First-principles data

rock-salt magnesium sulphide (Fm-3m, no. 225) | GW (G₀W₀@r2SCAN) | computed bandgap energy: 4.79 eV
(31-2) SrCa4O5 surface (C2/m, no. 12) | the study of adsorption in HSE06+D4 (starting from r2SCAN's structures) | ΔE_ads of F (HSE06-D4): 0.911 eV
ScGa7N8 (Cm), Mn on Sc's site | the study of a defect in HSE06 (with r2SCAN's lattice and size correction) | E_C − E_D (HSE06): 2.13 eV | acceptor transition level of the defect above the valence band maximum (HSE06): 1.94 eV | HSE06 energy separation between the deepest defect level and the nearest band edge: 1.44 eV
sodium tetratitanate (C2/m, no. 12) | r2SCAN meta-GGA | total (electronic + ionic) dielectric constant: 24.0
Cu2MoO4 (P-1), no spin | r2SCAN meta-GGA | density ρ: 5.19 g/cm^3 | E_coh per atom: 4.92 eV/atom
PtIn (P63/mmc, no. 194) | revTPSS | density ρ: 12.92 g/cm^3 | density of states at the Fermi energy: 0.30 per eV per atom
Na3PtIn3O8 (R-3m) | r2SCAN meta-GGA | elastic shear modulus: 55 GPa | modulus of elasticity: 139 GPa
CdZnSe2 (P-4m2) | G₀W₀@r2SCAN | computed E_g (G0W0): 2.12 eV; vs experiment: CdZnSe2 (alloy, F-43m): band gap = 2.1 eV (experimental value quoted from Adachi's 2009 compilation)
Ir2BeAl (Fm-3m, no. 225) | r2SCAN meta-GGA | mean atomic volume: 12.2 Å³ per atom
HfSn9O20 (C2/m, no. 12) | HSE06 hybrid DFT | computed bandgap energy: 3.16 eV
YUTe6 (Amm2, no. 38) | r2SCAN+rVV10 (remark: the magnetic order is undecided) | net spin moment: 0.32 Bohr magnetons per atom
Ag2HgGeSe2S2 (C2, no. 5) | a fit to the RPA's screening (on r2SCAN's bands) | inverse range of the dielectric screening: 1.22 Å⁻¹
Na2HgO2 (I4/mmm) | DD-RSH-CAM with spin-orbit coupling | computed lowest direct band-to-band transition energy minus band gap in DD-RSH-CAM: 0.11 eV
MgNiMn3O8 (R-3m, no. 166) | r2SCAN+U | mean atomic volume: 10.8 Å³ per atom
(100) LiGa3As2Te2 surface (P-4m2, no. 115) | r2SCAN meta-GGA (remark: may be polar) | surface energy γ: 0.54 J/m²
(010) BaPtAs2 surface (Cmcm, no. 63) | the study of adsorption in HSE06+D4 (starting from r2SCAN's structures) | ΔE_ads of H (HSE06-D4): -0.65 eV | ΔE_ads of S (HSE06-D4): -1.90 eV | HSE06+D4 adsorption energy difference (H minus S): 1.26 eV